DFT results

Task: estimate the HSE06 hybrid DFT result for cubic Ba2O6PbU (space group Fm-3m).
Answer: crystal density 7.559 g cm⁻³, ⟨dNN⟩ 2.316 Å, a-axis lattice constant 8.950 Å and mean distance d_avg of the 6 nearest atoms from the Pb site 2.417 Å

Task: estimate the r2SCAN meta-GGA result for orthorhombic AlHfPd6 (space group Cmmm) (Cmmm order).
Answer: crystal density 11.54 g cm⁻³, ⟨dNN⟩ 2.725 Å, a-axis lattice constant 5.574 Å, b lattice parameter 16.77 Å and lattice parameter c 7.793 Å

Q: What does DFT (PBEsol) give for tetragonal BaGeIn4Si2 (space group P4/mmm)?
A: The crystal density is 5.963 g cm⁻³, the ⟨dNN⟩ is 2.834 Å, the a-axis lattice constant is 4.554 Å, the lattice parameter c is 9.738 Å and the mean distance d_avg of the 4 nearest atoms from the In site is 2.931 Å.

Q: What does HSE06 hybrid DFT give for Na2ThAs2 (space group P-3m1)?
A: The crystal density is 5.399 g cm⁻³, the ⟨dNN⟩ is 2.919 Å, the a-axis lattice constant is 4.474 Å, the lattice parameter c is 7.592 Å and the mean distance d_avg of the 7 nearest atoms from the As site is 2.986 Å.

Q: What does r2SCAN meta-GGA give for tetragonal Ni3Pt5Si4 (space group I-42m) (I-42m order with 42% unlike pairs)?
A: The crystal density is 12.29 g cm⁻³, the ⟨dNN⟩ is 2.361 Å, the a-axis lattice constant is 5.584 Å and the lattice parameter c is 10.96 Å.

Task: estimate the r2SCAN meta-GGA result for tetragonal Cu8W (space group I4/mmm).
Answer: crystal density 10.55 g cm⁻³, ⟨dNN⟩ 2.470 Å, a-axis lattice constant 9.052 Å, lattice parameter c 2.660 Å and mean distance d_avg of the 8 nearest atoms from the Cu site 2.508 Å

Task: estimate the r²SCAN+D3(BJ) result for PtTe2 (space group P63/mmc).
Answer: crystal density 9.713 g cm⁻³, ⟨dNN⟩ 2.716 Å, a-axis lattice constant 3.861 Å, lattice parameter c 11.93 Å and d_min(Pt–any atom) 2.716 Å
When PtTe2 (moncheite, P-3m1) is measured, the density is 10.16 g/cm³.

Task: estimate the DFT (PBEsol) result for TiV4Cr (space group F-43m).
Answer: crystal density 6.223 g cm⁻³, ⟨dNN⟩ 2.566 Å, a-axis lattice constant 6.869 Å and mean distance d_avg of the 16 nearest atoms from the Cr site 2.880 Å

Q: What does DFT (PBEsol) give for orthorhombic ClF3Na2Pd (space group Amm2)?
A: The crystal density is 3.739 g cm⁻³, the ⟨dNN⟩ is 2.129 Å, the a-axis lattice constant is 3.238 Å, the b lattice parameter is 9.283 Å, the lattice parameter c is 7.235 Å and the mean distance d_avg of the 6 nearest atoms from the Na site is 2.496 Å.

Q: What does r²SCAN+rVV10 give for trigonal In4S7Sn (space group P-3m1)?
A: The crystal density is 4.891 g cm⁻³, the ⟨dNN⟩ is 2.627 Å, the a-axis lattice constant is 3.842 Å, the lattice parameter c is 21.31 Å and the avg. 1NN shell distance (S site) is 2.712 Å.

Task: estimate the r2SCAN meta-GGA result for cubic Cu3La3Sb4 (space group I-43d) (-0.75% biaxial strain in the (110) plane).
Answer: crystal density 7.599 g cm⁻³, ⟨dNN⟩ 2.809 Å, minimum first-shell coordination distance d_min of Cu 2.720 Å, distance from copper to the furthest atom in its first coordination sphere 3.028 Å and lattice strain perpendicular to the (110) planes 0.447 %

Q: What does r2SCAN meta-GGA give for AgCu2In4 (space group R-3m)?
A: The crystal density is 7.943 g cm⁻³, the ⟨dNN⟩ is 2.674 Å, the a-axis lattice constant is 4.324 Å, the lattice parameter c is 26.90 Å and the avg. 1NN shell distance (In site) is 2.773 Å.

Q: What does r2SCAN meta-GGA give for tetragonal Ni4PtTi5 (space group P4/mmm)?
A: The crystal density is 8.084 g cm⁻³, the ⟨dNN⟩ is 2.587 Å, the a-axis lattice constant is 2.886 Å, the lattice parameter c is 16.50 Å and the avg. 1NN shell distance (Ni site) is 2.665 Å.

Q: What does r2SCAN meta-GGA give for cubic GePt7 (space group Fm-3m) (+2% uniaxial strain along [110])?
A: The crystal density is 19.46 g cm⁻³, the ⟨dNN⟩ is 2.767 Å, the minimum first-shell coordination distance d_min of Ge is 2.767 Å, the distance from germanium to the furthest atom in its first coordination sphere is 2.842 Å and the average strain perpendicular to the loading direction is -0.849 %.

Task: estimate the r2SCAN meta-GGA result for rhombohedral AlAs2In4Sb3 (space group R3m).
Answer: crystal density 5.313 g cm⁻³, ⟨dNN⟩ 2.666 Å, a-axis lattice constant 4.458 Å, lattice parameter c 54.56 Å and mean distance d_avg of the 4 nearest atoms from the In site 2.752 Å

Task: estimate the DFT (PBEsol) result for WRuCo4 (space group F-43m).
Answer: crystal density 12.59 g cm⁻³, ⟨dNN⟩ 2.426 Å, a-axis lattice constant 6.501 Å and mean distance d_avg of the 16 nearest atoms from the W site 2.726 Å

Task: estimate the r2SCAN meta-GGA result for orthorhombic GeLa4P2Se (space group Cmmm).
Answer: crystal density 5.518 g cm⁻³ and ⟨dNN⟩ 3.049 Å

Task: estimate the r2SCAN meta-GGA result for MgSnF6 (space group P4/mmm) (P4/mmm order with 67% unlike pairs).
Answer: crystal density 3.437 g cm⁻³ and ⟨dNN⟩ 1.962 Å

Q: What does r2SCAN meta-GGA give for tetragonal Ba5Si (space group P4/mmm)?
A: The crystal density is 3.705 g cm⁻³, the ⟨dNN⟩ is 3.814 Å, the a-axis lattice constant is 4.189 Å, the lattice parameter c is 18.26 Å and the mean distance d_avg of the 8 nearest atoms from the Si site is 3.439 Å.

Q: What does r2SCAN meta-GGA give for monoclinic Te8W5 (space group C2/m)?
A: The crystal density is 10.27 g cm⁻³, the ⟨dNN⟩ is 2.682 Å, the a-axis lattice constant is 12.53 Å, the b lattice parameter is 7.777 Å, the lattice parameter c is 8.912 Å and the angle between the a and c axes of the conventional cell is 133.8 deg.

Q: What does DFT (PBEsol) give for cubic Ba2MoO6Sc (space group Fm-3m)?
A: The crystal density is 6.333 g cm⁻³, the ⟨dNN⟩ is 2.158 Å, the a-axis lattice constant is 8.126 Å and the mean distance d_avg of the 5 nearest atoms from the Ba site is 2.874 Å.

Task: estimate the r2SCAN meta-GGA result for perovskite-type BRh3Y.
Answer: crystal density 9.318 g cm⁻³, ⟨dNN⟩ 2.261 Å, a-axis lattice constant 4.175 Å and mean distance d_avg of the 12 nearest atoms from the Y site 2.952 Å
As measured, BRh3Y (Pm-3m) has a = 4.164 Å (diffraction).

Q: What does r2SCAN meta-GGA give for cubic BaO3Ta (space group Pm-3m)?
A: The crystal density is 8.852 g cm⁻³, the ⟨dNN⟩ is 2.217 Å, the a-axis lattice constant is 4.096 Å and the mean distance d_avg of the 12 nearest atoms from the Ba site is 2.896 Å.

Q: What does r2SCAN meta-GGA give for rhombohedral AuCa2IO2 (space group R-3m)?
A: The crystal density is 5.590 g cm⁻³, the ⟨dNN⟩ is 2.326 Å, the a-axis lattice constant is 3.884 Å, the lattice parameter c is 29.74 Å and the mean distance d_avg of the 3 nearest atoms from the Ca site is 2.299 Å.